Simulation summary

r2SCAN run on MoN2 (P-6m2) finished: E_f = -0.40 eV atom⁻¹
r²SCAN+rVV10 run on In3Pd2 (P-3m1) finished: E_f = -0.56 eV atom⁻¹ [expt.: formation enthalpy = -285 kJ/mol, or -0.5908 eV/atom (300 K, high-temperature direct drop calorimetry)]
HSE06 run on Ag3NaO2 (Ibam) finished: E_f = -0.44 eV atom⁻¹
r²SCAN+rVV10 run on BaN2Si (Cmce) finished: E_f = -1.45 eV atom⁻¹
HSE06 run on BCeO5Si (P31) finished: E_f = -3.14 eV atom⁻¹
r2SCAN run on RbBrO3 (R3m) finished: E_f = -0.68 eV atom⁻¹ [expt.: formation enthalpy = -367.3 kJ/mol (298.15 K, National Bureau of Standards evaluation of thermochemical measurements)]
r2SCAN run on arsenopyrite-type AsFeTe finished: E_f = -0.12 eV atom⁻¹
r2SCAN run on Ag2Ba5Bi (I4/mcm) finished: E_f = -0.49 eV atom⁻¹
r²SCAN+rVV10 run on O10Sc2Se3 (P21/c) finished: E_f = -1.89 eV atom⁻¹
r2SCAN run on rhombohedral AlLaO3 finished: E_f = -3.62 eV atom⁻¹ [expt.: formation enthalpy = -3588 kJ/mol for La2Al2O6 (298 K)]
r2SCAN run on L21 AlNi2Zr finished: E_f = -0.61 eV atom⁻¹
r2SCAN run on In3O2Y6 (I4/mmm) finished: E_f = -1.49 eV atom⁻¹
r2SCAN run on Al2MgZn9 (I41/amd) finished: E_f = 0.04 eV atom⁻¹
r²SCAN+rVV10 run on BCuHg2Se4 (I-42m) finished: E_f = -0.16 eV atom⁻¹
r2SCAN run on Hf5Ge4 (P21/c) finished: E_f = -0.76 eV atom⁻¹
HSE06 run on AgInSe3Zn (C2221) finished: E_f = -0.64 eV atom⁻¹
r2SCAN run on Br3Li6N (P21/c) finished: E_f = -1.23 eV atom⁻¹
r2SCAN run on Al4NiRu3 (Im-3m) finished: E_f = -0.75 eV atom⁻¹
r²SCAN+rVV10 run on Ba3SSe2 (P-3m1) finished: E_f = -2.41 eV atom⁻¹
r²SCAN+rVV10 run on MnNa2S4Sn (C2) finished: E_f = -1.02 eV atom⁻¹
r²SCAN+rVV10 run on Cl4CuIn (P-42c) finished: E_f = -1.11 eV atom⁻¹
r2SCAN run on NbSnTi2 (P42/mmc) finished: E_f = -0.28 eV atom⁻¹
r2SCAN run on chalcopyrite GaLiTe2 finished: E_f = -0.74 eV atom⁻¹
r2SCAN run on P2Sc3Te (Immm) finished: E_f = -1.57 eV atom⁻¹
r2SCAN run on Sc2SiTe (R-3m) finished: E_f = -1.07 eV atom⁻¹
r2SCAN run on Nb2O6RbSr (P4/mmm) finished: E_f = -2.95 eV atom⁻¹
r2SCAN run on cubic perovskite BaO3Si (Pm-3m) finished: E_f = -2.72 eV atom⁻¹ [expt.: BaO3Si (P212121): formation enthalpy = -1623.6 kJ/mol (298 K)]
r2SCAN run on fluorite-type Ga2Pt finished: E_f = -0.63 eV atom⁻¹
vdW-DF3-opt2 run on AgCd2Rb (R3m) finished: E_f = -0.04 eV atom⁻¹
r²SCAN+rVV10 run on SrAl2O4 (P21) finished: E_f = -3.36 eV atom⁻¹ [expt.: formation enthalpy = -2340.5 kJ/mol (298 K)]
r2SCAN run on Ge3Y (Cmcm) finished: E_f = -0.47 eV atom⁻¹
HSE06 run on CsN2Ta (I-42d) finished: E_f = -0.96 eV atom⁻¹